Compound & Space group & Case & Theory & Remark & Result & experiment \\
\hline
titanium nitride & - & +1.5% biaxial strain in the (001) plane, other dimensions held & PBEsol & without LO-TO splitting & highest-frequency Γ mode without LO–TO splitting 533 1/cm & - \\
monoclinic Cu2 F7 Mn1 Tl1 & C2/c & - & r2SCAN & - & calculated gap between occupied and unoccupied bands at the sampled k-points (may overestimate the band gap, reported as 0 below 0.1 eV) 0.71 eV & - \\
hexagonal Bi1 Se4 V1 & P$\bar{6}$m2 & - & HSE06 & - & magnetization M 0.17 μ_B/atom & - \\
tetragonal Co3 Fe2 Ni3 & P$\bar{4}$m2 & +0.5% biaxial strain in the (001) plane & LDA & doubtful & near-Fermi-level density of states (DOS, window half-width ≈ 0.2 eV) 0.840 states/eV per atom & - \\
MnP-type NiSi & Pnma & -1.2% biaxial strain in the (100) plane & PET-OMAD-S (machine-learned potential) & - & elastic strain energy 2.470 meV per atom; mean biaxial stress (tension positive) -2.773 GPa & - \\
Au2Ga & I4/mmm & - & r2SCAN & - & mean atomic volume 17.1 A^3/atom & Au2Ga (Cmc21): volume 16.81 Å³/atom (diffraction) \\
Sn2S3Te & P3m1 & -2.4% biaxial strain in the (0001) plane & PBE+D3(BJ) & - & near-Fermi-level density of states (DOS, window half-width ≈ 0.4 eV) 0.307 states/eV per atom; elastic strain energy 10.53 meV per atom; mean biaxial stress (tension positive) -2.807 GPa & - \\
rhombohedral Cu1 Li3 Ni3 O8 & R$\bar{3}$m & - & PBE & - & crystallographic density D$_{x}$ 4.669 g/cm^3; average nearest-neighbor distance 1.966 Å; a-axis lattice constant 5.766 Å; unit-cell edge length c 14.39 Å; mean distance between the copper site and the 6 closest atoms 1.990 Å & - \\
monoclinic O6 Sb1 Sr2 V1 & Pm & - & vdW-DF-C09 & - & near-Fermi-level density of states (DOS, window half-width ≈ 0.2 eV) 0.179 states/eV per atom; near-E$_{F}$ spin polarization 72.34 %; largest atomic spin magnetic moment 0.655 Bohr magnetons & - \\
potassium chloride & - & -2.4% biaxial strain in the (001) plane & GW (G0W0 from PBE) & - & calculated electronic band gap 7.97 eV & unstrained KCl (Fm-3m): band gap 8.7 eV \\
rhombohedral perovskite lanthanum gallate & - & - & LDA & - & crystallographic density D$_{x}$ 7.480 g/cm^3; average nearest-neighbor distance 2.042 Å; a-axis lattice constant 5.477 Å; unit-cell edge length c 13.16 Å; mean distance between the lanthanum site and the 6 closest atoms 2.559 Å & a = 5.543, c = 13.437 Å (trigonal); LaGaO3 (perovskite, Pnma): density 7.208 g/cm³ (from unit-cell volume) \\
melonite (nickel ditelluride) & - & -3% uniaxial strain along [0001] & r2SCAN+rVV10 & - & mean atomic volume 22.2 A^3/atom & unstrained NiTe2 (P-3m1): volume 22.94 Å³/atom (diffraction) \\
WMoSeTe3 & P3m1 & -0.5% biaxial strain in the (0001) plane & LDA & doubtful & m$_{e}$* 0.48 m0 & - \\
4H-germanium carbide & - & started as P63mc & r2SCAN & - & ΔH$_{f}$ 0.31 eV per atom & - \\
GeS2 & Ibam & +2.4% biaxial strain in the (001) plane, other dimensions held & PET-OMat-S+D3(BJ) (machine-learned potential) & doubtful: it relaxed to a cell whose proportions differ from the given one's by over 8% & elastic strain energy 2.265 meV per atom; mean biaxial stress (tension positive) 0.562 GPa & - \\
tetragonal Bi1 Na1 O2 & P4mm & at 5 GPa & PBE & - & mean atomic volume 14.5 A^3/atom & Bi1 Na1 O2 (C2/c) at ambient pressure: volume 15.60 Å³/atom (diffraction) \\
tetragonal Cu1 Pb2 Zr1 & P4/nmm & +2.4% biaxial strain in the (001) plane & LDA & - & near-Fermi-level density of states (DOS, window half-width ≈ 0.2 eV) 0.516 states/eV per atom & - \\
tetragonal Ca1 Se4 Sn2 Zn1 & P4mm & at 1 GPa & WC & - & near-Fermi-level density of states (DOS, window half-width ≈ 0.2 eV) 0.212 states/eV per atom & - \\
gallium(II) sulfide & - & 2D sheet, +1.6% uniaxial strain along a shortest lattice vector, other dimensions held & PBEsol & - & average nearest-neighbor distance 2.333 Å; z$_{max}$ − z$_{min}$ of the atomic positions 4.578 Å; d$_{min}$(Ga–first shell) 2.333 Å; largest Ga–ligand distance in the first coordination shell 2.433 Å & - \\
hexagonal B4 Co21 Ho5 & P6/mmm & - & PBE & - & ΔH$_{f}$ -0.27 eV per atom & - \\
cubic Cu3 Pt1 & Pm$\bar{3}$m & - & r2SCAN & - & mean atomic volume 12.5 A^3/atom & - \\
trigonal Cd1 S3 Zn2 & P3m1 & +2.4% biaxial strain in the (0001) plane, other dimensions held & PBE0 & - & calculated smallest valence-to-conduction band gap at the same k-point 3.020 eV & - \\
hexagonal Se1 Te1 Zr1 & P$\bar{6}$m2 & on the lattice of WSeTe & LDA & - & near-Fermi-level density of states (DOS, window half-width ≈ 0.2 eV) 0.782 states/eV per atom & - \\
orthorhombic magnesium silicon arsenide & Pna2$_{1}$ & - & LDA & - & mean atomic volume 23.0 A^3/atom & - \\